Calculations on CoNi3GeSi3 (R3, No. 146) (-3% (0001) biaxial strain) with DFT (PBEsol) yield an atomic volume of 11 Å^3/atom.
Calculations on InAl3N3Sb (Cm, No. 8) with WC yield an atomic volume of 16 Å^3/atom.
With PET-OMat-S (machine-learned potential), we obtain for LuAgMo2O8 (P-3m1) an atomic volume of 17 Å^3/atom.
With vdW-DF2, we obtain for MgSb2O6 (P-31m, No. 162) an atomic volume of 13 Å^3/atom. Measurements on MgSb2O6 (P42/mnm) find a volume of 10.97 Å³/atom (diffraction).